According to HSE06 hybrid DFT, AgInTeSe (Pc) has a formation energy of -0.48 eV/atom. At the r2SCAN meta-GGA level, SrTiSn3 (P63/mmc) shows a density of states within about 0.2 eV of the Fermi level of 0.558 states/eV per atom. According to DFT (PBEsol), TaCo2Ga (Fm-3m) has a volume of 12.7 Å³/atom. As measured, TaCo2Ga (Fm-3m) has a volume of 12.99 Å³/atom (diffraction). According to r2SCAN+rVV10, the (0 0 1) surface of bismuth gallium oxide BiGaO3 (P21/c) (slab thickness = 3.8 Å) has an electron affinity of 2.42 eV. According to MACE-MPA-0 (machine-learned potential), a neutral Cu-on-Al antisite (14-fold site) in YbCu4Al8 (Immm) (26-atom cell, from the pure elements) has a formation energy of -0.01 eV. According to PBEsol+DMFT, MgTaNi2 intermetallic (P4/mmm) has a largest lasting moment of a d shell in the paramagnet of 0.049 μB, a largest instantaneous moment of a d shell of 1.015 μB and a mass enhancement of the quasiparticles of 1.161. At the DFT (PBEsol) level, the (110) surface of MoIr (P4/mmm) (5.8 Å film) shows a work function of 4.77 eV. According to MS-B86bl, Cu3O2F2 (P21/c) has a largest spin moment on one atom of 0.693 μB. According to MACE-MPA-0 (machine-learned potential), Al2In4N5As (Cm) has a shear modulus (Hill average) of 50.76 GPa, a Young's modulus (Hill average) of 133.4 GPa, a highest zone-centre vibration of the computed cell of 648.0 cm⁻¹, an energy of mixing from In6N5As and Al6N5As in the P31m structure of 18.84 meV/atom, a Poisson's ratio (Hill average) of 0.314 and a Vickers hardness (empirical estimate) of 7.665 GPa. At the DFT (PBEsol) level, Ca4Ag2Ga intermetallic (R-3m) (remark: without LO-TO splitting) shows a highest zone-center phonon frequency of 197 cm-1. At the r2SCAN meta-GGA level, the (110) surface of Li2CaBr4 (C2/m) (8.1 Å film) shows an electron affinity of 2.14 eV. At the r2SCAN meta-GGA level, the (0 1 0) surface of Rh3CuZn2 intermetallic (Cmmm) (slab thickness = 18.9 Å) shows a mean distance to the nearest neighbour of 2.557 Å, a distance between the film's outermost nuclei of 17.05 Å and a shortest distance between two atoms of 2.526 Å. According to DFT (PBEsol), NbNi2 intermetallic (Cmcm) (remark: without LO-TO splitting) has a highest zone-center phonon frequency of 246 cm-1. According to r2SCAN meta-GGA, Ge_Cd in chalcopyrite CdSiP2 (site fraction 1/10) has a calculated widest gap near the Fermi level of 0.822 eV and a calculated gap between filled and empty levels of 0.227 eV. In experiments on undoped CdSiP2 (chalcopyrite, I-42d), the band gap is 2.2 eV (298 K). At the DFT-LDA level, Ag2CdGeSe2Te2 (Fmm2) (remark: doubtful: it includes the strain energy of another functional's geometry) shows a formation energy of -0.14 eV/atom. According to DFT (PBEsol), neutral V_Zn in zinc chromium telluride ZnCr2Te4 (Fd-3m) (28-atom cell, μi = μi(pure element)) has a formation energy of 0.74 eV. According to DFT-LDA, PbSiC2 (Amm2) has a calculated band gap of 0.00 eV. At the SOGGA level, the (11-20) surface of RuNiCu2 intermetallic (R3m) (slab thickness = 7.7 Å) (remark: doubtful: it includes the strain energy of another functional's geometry) shows a surface energy of 2.57 J/m2. At the HSE06 hybrid DFT level, neutral V_N in LiSr4B3N6 (Im-3m) (28 atoms per supercell) shows a calculated widest gap near the Fermi level of 3.030 eV, a calculated gap between filled and empty levels of 0.000 eV, a net spin moment of the cell of 1 μB and a largest spin moment on one atom of 0.086 μB. At the DFT-LDA level, a neutral Se-on-Al antisite in AgAlSe2 (R-3m) (28-atom cell, from the pure elements) (remark: doubtful: it includes the strain energy of another functional's geometry) shows a formation energy of 3.11 eV. According to SOGGA, neutral F_i in iridium indium oxide IrIn2O6 (Pnnm) (36 atoms per supercell) has a density of states within about 0.4 eV of the Fermi level of 0.526 states/eV per atom. According to r2SCAN meta-GGA, Ga_W in WRh3 intermetallic (P63/mmc) (dopant: Ga, 8.33%) has a lattice constant a of 5.457 Å, a lattice constant c of 4.348 Å, a mean distance from the doped site to its 12 nearest neighbours of 2.730 Å and a change in volume per atom of -0.135 %. At the SCAN+rVV10 level, the (0 0 1) surface of Ta3WMo8 intermetallic (Immm) (slab thickness = 14.3 Å) shows a work function of 4.18 eV. At the DFT (PBEsol) level, Ta8Cr15Mo intermetallic (R-3m) shows a density of states within about 0.4 eV of the Fermi level of 1.056 states/eV per atom. According to vdW-DF-cx, the (0 1 0) surface of strontium palladium copper arsenide Sr2PdCuAs4 (Amm2) (slab thickness = 11.0 Å) (remark: doubtful: it includes the strain energy of another functional's geometry) has a surface energy of 1.08 J/m2. According to r2SCAN+rVV10, neutral Vac_Al in TiVAl2 intermetallic (I4/mmm) (36-atom cell, μi = μi(pure element)) (remark: doubtful) has a formation energy of 3.17 eV. At the HSE06 hybrid DFT level, the (10-10) surface of scandium zinc aluminum silicide Sc3ZnAl3Si2 (P-62m) (slab thickness = 17.4 Å) shows a density of states within about 0.2 eV of the Fermi level of 0.306 states/eV per atom. According to PET-MAD-S 1.6 (machine-learned potential), ordered NaCdAs0.25P0.75 (P-43m) has a transverse speed of sound in a polycrystal of 2.575 km/s and an elastic Debye temperature of 303.8 K. According to SevenNet-0 (machine-learned potential), Al_Ga in TiIr2Ga intermetallic (P4/mmm) (site fraction 1/8) has a substitution energy of -0.84 eV. At the HSE03 level, a slab model of the (110) surface of Ti3WIr2 intermetallic (~9 Å thick ({110} of the parent cubic lattice), outermost Ir replaced by Rh) shows a calculated band gap of 0.00 eV. At the vdW-DF3-opt1 level, the (0 1 0) surface of BaAsF (C2/m) (slab thickness = 8.9 Å) (remark: doubtful: it includes the strain energy of another functional's geometry) shows a surface energy of 0.45 J/m2. According to r2SCAN meta-GGA, Si4CGe3 (I-42m) has a volume of 17.9 Å³/atom.